Simulation summary

Formula, Symmetry, System, Method, Remark, Result, measured
MgO, Fm-3m, "(210) surface, 15.9 Å slab, cut between atomic planes 0.94 Å apart, with Mg and O outermost on both sides, reconstructed in a cell of 4.20 × 9.38 Å, for the Mg atom 0.95 Å below the outermost atom", r2SCAN, -, Bader charge 1.67 e; shortest Mg-O interatomic distance 2.02 Å, -
Ba5Sn3, #140, -, r2SCAN, -, cell length a 9.063 Å; c-axis length 17.194 Å, "a = 9.02, c = 16.78 Å (diffraction)"
bare Mo(110), -, "reaction Cl* + H* → HCl (ligand's removal by adsorbed hydrogen; following HCl → Cl* + H*), 1.12 nm² cell", RPBE//r2SCAN+rVV10, not checked against measurements, energy of reaction to the separated products 2.19 eV, -
"In-W-O in the amorphous phase, cation composition In:W = 14:1", -, -, HSE06, a learned potential made the glass; not checked against measurements, "valence band maximum (VBM) composition, In part 5 %; valence band maximum (VBM) composition, W part 0 %; valence band maximum (VBM) composition, O part 95 %", -
gas-phase reaction Si3H8 → Si(SiH3)2 + H2, -, -, ωB97M-V//PBE0-D3(BJ), -, "heat of reaction at 298 K (ΔH, negative if exothermic) 223.6 kJ/mol; ΔrG (298 K, 1 bar) 186 kJ/mol; ΔrG (500 K, 1 bar) 158 kJ/mol; ΔrG (700 K, 1 bar) 130 kJ/mol", -
low-cristobalite SiO2 (101) facet terminated by single silanols at 4.9/nm², -, "C atom (in C6H14NSi; bonded to 3 H and Si; one of 2 alike) of the adsorbed product of the step O-H* + SiMe3(NC4H8) → O-SiMe2(NC4H8)* + CH4, coverage 0.61 × 10¹⁴ cm⁻²", PBEsol ΔSCF on r2SCAN+rVV10 geometries, "its lab check passed, but had no case like this; the product may have lower forms", BE(C 1s) relative to E_vac of the surface prior to adsorption (single-line experimental calibration) 289.94 eV, -
nitrogen incorporated in place of oxygen in the amorphous InGaZnO4 network, -, "O site, original bond lengths 1.97 Å (Zn) and 2.06, 2.20, 2.21 Å (In)", r2SCAN, "a learned potential made the glass; not checked against measurements, and a related check on crystals missed; a single hole may be bound too weakly; one site in one model; the holes would rather be in the valence band", (1+/0) level's depth below the conduction band minimum 1.60 eV; (1+/0) level relative to the valence band maximum -0.35 eV, -
Ru, Fm-3m, Si on Ru's site at the coherent twin boundary on (111), r2SCAN, -, "Q_Bader(Si), site nearest the fault plane 0.32 e; d_min(Si–X) at the site nearest the fault plane, X = any neighboring atom 2.664 Å; net atomic charge of Si from Bader analysis, far from the fault 0.26 e; shortest bond length of Si in the bulk-like region away from the fault 2.696 Å; relaxation volume at a bulk-like site far from the fault plane -0.8 Å³", -
"free-standing Hf0.5Zr0.5O2 slab (parent phase: tetragonal P42/nmc, orientation: (001), cation layers: 6)", -, "Miller indices referred to a 3.6 × 3.6 × 5.2 Å cell, alternating Hf and Zr planes, 1 H2O adsorbed per 26 Å² cell on each surface", LDA on r2SCAN+rVV10 geometries, "not checked against measurements; the film left that phase as it relaxed, and what it became depends on the search; sensitive to the arrangement of H", abs. face-to-face vacuum-level offset 0.17 eV, -
water attack on the SiN_x model cluster Si(OH)3-NHSi(OH)3 in the aqueous phase with rupture of the Si–N bond, -, "3 additional explicit water molecules, pure water, associative mechanism", ωB97M-V/SMD//B3LYP-D4, this method missed its lab check, E_elec(PC) rel. to isolated reactants -89.3 kJ/mol, -
amorphous HfO2 with 6.7×10¹⁴ OH/cm², -, "reaction O-H* + Hf(MeCp)2Me(OMe) → O-Hf(MeCp)2(OMe)* + CH4 (Hf(MeCp)2Me(OMe) = methoxo(methyl)bis(methylcyclopentadienyl)hafnium) at a full inhibitor layer of acetylacetone (enol) (bound by Hacac + OH* → C5H7O2* + H2O; 3.3 per nm²), less one molecule per cell,, 1.19 nm² of surface per supercell", optB88-vdW//r2SCAN+rVV10, not checked against measurements; one patch of a glass that a learned potential made, "final-state energy with products adsorbed, relative to reactants at infinite separation -1.39 eV", -
gas-phase reaction SbH2(OMe) → SbH + MeOH, -, -, r2SCAN-D4//PBE0-D3(BJ), not checked against measurements; the products need a change of spin, Δ‡H at 298 K (one step) 182.3 kJ/mol, -
the reaction CH2NH* → CH2* + NH* on Si-terminated C54-TiSi2(111), -, -, r2SCAN+rVV10//rev-vdW-DF2, the same calculation in rev-vdW-DF2 missed its lab check, barrier height from the adsorbed reactant to the transition state 1.32 eV; apparent activation energy relative to the gas-phase reactant -0.62 eV, -
zinc-blende boron monophosphide, -, "oxygen dopant on a phosphorus site, 1×10²⁰ cm⁻³ of defects in the +1 charge state, neglecting phonon-carrier scattering", PBEsol (partly with r2SCAN force constants) + T-matrix and Boltzmann transport, the same calculation in r2SCAN missed its lab check on dopants that give free carriers, mean phonon-defect scattering rate at 1.5 THz (force-constant perturbation only) 0.12 ns⁻¹; mean phonon-defect scattering rate at 2 THz (force-constant perturbation only) 0.40 ns⁻¹; mean phonon-defect scattering rate at 3 THz (force-constant perturbation only) 2.4 ns⁻¹; mean phonon-defect scattering rate at 4 THz (force-constant perturbation only) 11 ns⁻¹; mean phonon-defect scattering rate at 6 THz (force-constant perturbation only) 100 ns⁻¹; mean phonon-defect scattering rate at 8 THz (force-constant perturbation only) 79 ns⁻¹, -
boron nitride (BN), #216, "interstitial oxygen, q = +1, 1 unpaired spin, without phonon-carrier scattering", r2SCAN + T-matrix and Boltzmann transport, this method missed its lab check on dopants that give free carriers; the defect's scattering is probably a little low; leaves out scattering by the defect's spin or reorientation, critical defect concentration for a 10% drop in κL at 300 K 7.4e+18 per cm³; critical defect concentration for a 50% drop in κL at 300 K 1.3e+20 per cm³, -
the aqueous equilibrium [MoOF(OH)3]⁻ + HF ⇌ [MoOF2(OH)2]⁻ + H2O, -, -, LC-ωPBE-D3(BJ)/SMD//B3LYP-D4 with no outer waters, "not checked against measurements, and ωB97M-V/SMD's mean absolute error on binding constants is 8.1 log units", decimal logarithm of the equilibrium constant K at 25 °C 7.5, -
Zr2Sb, #139, r2SCAN-relaxed structure, r2SCAN + SOC, -, average Fermi velocity 4.63 ×10⁵ m/s, -
a regular Si-Si bond with added F near the interface of SiO2 on Si(001), -, 0.2 Å into the amorphous SiO2 from interface 2, HISS, one site in one model; a metastable level in HSE06; the passivant doesn't stay bonded at the defect; the same calculation in HSE06 missed its lab check, defect level (+1/0) above EV of silicon 1.07 eV; defect level (0/-1) above EV of silicon 0.71 eV, -
gaseous CHI2⁻, -, anion of: diiodomethyl radical, ωB97M-V//ωB97X-D3(BJ), -, spin multiplicity of the ground state 1, -
"Cu(100), with half a layer of Cl in fourfold hollows (c(2×2))", -, "reaction BuSH → SBu* + H* (by S-H scission, on the surface's metal atoms; BuSH = butanethiol), 1.01 nm² cell", r2SCAN+rVV10, this method missed its lab check on barriers; other bonds change too, activation energy from the adsorbed state 1.58 eV; ETS − E(separated reactants) 1.15 eV, -
3.12 cat.% Si-doped tetragonal Hf0.5Zr0.5O2 (P42/nmc) with 1.56% uncompensated O vacancies per O site, -, "no applied stress, one SQS realization with cell contents Zr16Hf15SiO63", HSE06, not checked against measurements, short lattice constant of the pseudocubic cell 5.058 Å; intermediate pseudocubic lattice parameter 5.060 Å; longest pseudocubic lattice parameter 5.185 Å, -
CH2CHCH2* on Co/Si-terminated CoSi(100) with Si* preadsorbed at 15.4 nm⁻², -, slab area 1.17 × 10⁻¹⁴ cm² per cell, rev-vdW-DF2, "this method missed its lab check on clean surfaces; the surface itself rearranges; the layer rearranges into a higher form than its reference, and a lower one may exist", formation energy w.r.t. CH4(g) + H2(g) 1.47 eV; change in adsorption energy relative to the clean surface (positive = weaker binding) -0.36 eV, -
"m-phase Hf0.5Zr0.5O2 (P21/c), Sc dopant at 6.25% of cation sites, O vacancies at 1.56% (charge-compensating) and 1.56% (uncompensated) of O sites", -, "no applied stress, one SQS realization with cell contents Hf15Zr15Sc2O62", r2SCAN, not checked against measurements, short lattice constant of the pseudocubic cell 5.139 Å; intermediate pseudocubic lattice parameter 5.190 Å; longest pseudocubic lattice parameter 5.310 Å, -
"F adsorbed on clean InP(110), coverage 12.2 nm⁻²", -, "reaction F(g) → F(surface), periodic surface cell, 1.47 nm² in area", HSE06//r2SCAN+rVV10, "r2SCAN+rVV10 missed its lab check on metals; a rebuilt layer, which a real surface needn't reach", mean ΔE_rxn from zero up to this coverage -4.12 eV, -
amorphous 1:1:4 indium-gallium-zinc oxide, -, "O atom (bonded to 1 Ga and 3 Zn; 3.09 Å from the defect) at interstitial H (charge +1; as a hydroxyl; nearest metals Zn at 2.3 Å, Ga at 2.4 Å, Ga at 2.7 Å, Zn at 2.8 Å and Zn at 3.2 Å)", LAK on r2SCAN geometries, such values missed their lab check; a learned potential made the glass; includes a lasting rearrangement of the glass, ¹⁷O C_Q -2.40 MHz, -
monoclinic gallia, -, "defect pair of interstitial hydrogen and a native oxygen interstitial, most favourable atomic arrangement for each defect charge", HSE06, not checked against measurements, "change in defect formation energy at -1.5% volumetric strain under hydrostatic deformation, charge state +1, Fermi level at the VBM 188 meV; change in defect formation energy at +1.5% volumetric strain under hydrostatic deformation, charge state +1, Fermi level at the VBM -182 meV; formation enthalpy change of the defect in charge state +1 with -2% equibiaxial strain in the (001) plane, Fermi energy at the valence-band edge 396 meV; formation enthalpy change of the defect in charge state +1 with +2% equibiaxial strain in the (001) plane, Fermi energy at the valence-band edge -259 meV; strain-induced shift in formation energy for charge state q = +1 with EF at the valence band maximum, uniaxial stress along [100], ε = -1% 18 meV; strain-induced shift in formation energy for charge state q = +1 with EF at the valence band maximum, uniaxial stress along [100], ε = +1% -16 meV", -
"(2×1) Si(100) with H on every dimer atom, one each", -, "etch step (*O)2(*SiH)SiF + HF(g) + H2O(g) → (*O)2SiF2 + *SiH2 + H2O(g) (HF breaking the Si-Si dimer bond, with H2O as the proton's relay; O inserted in two of its back bonds), periodic surface cell, 1.18 nm² in area", r2SCAN+rVV10, -, lower bound on the magnitude of the transition-state imaginary frequency 120 cm⁻¹, -
wurtzite-structure GaN with 33.3% of its cation sites occupied by Lu, -, "(0001) film, -3% epitaxial strain, one Ga32Lu16N48 SQS supercell", PBEsol, not checked against measurements, longitudinal wave velocity along the c axis at constant electric displacement 5.92 km/s, -
SiCl3 on Si-terminated tetragonal MoSi2(112) with 12.1 preadsorbed O atoms per nm², -, slab area 1.24 × 10⁻¹⁴ cm² per cell, rev-vdW-DF2, the surface itself rearranges; the layer rearranges into a lower form than its reference; may include a further rebuilding of the surface, "minimum Si-Si bond length between adsorbate and surface 2.38 Å; d_min(Cl–Si), adsorbate Cl to surface Si 2.68 Å; r_max(Cl–Si), adsorbate-internal bonds 2.14 Å", -
diffusion of the Al self-interstitial in bulk RuAl, -, -, r2SCAN, "this method missed its lab check; the defect's lowest form includes an antisite, and might come apart; a path might leave an antisite behind", migration energy 0.54 eV, -
amorphous 4:1:1 indium-gallium-zinc oxide, -, "Zn atom (bonded to 4 O at 1.94 to 2.03 Å), melt-quench model no. 3, without defects", LAK on r2SCAN geometries, such values missed their lab check; a learned potential made the glass, ⁶⁷Zn NQCC (C_Q) 23.1 MHz, -
clean (11-20) surface of AlN, -, "reaction Ge (adatom) + Al (top layer) → Ge (top layer) + Al (adatom) (an adatom's exchange into the top layer), slab model with a 1.07 nm² lateral cell", rev-vdW-DF2//r2SCAN+rVV10, not checked against measurements, reaction energy ΔE 1.14 eV, -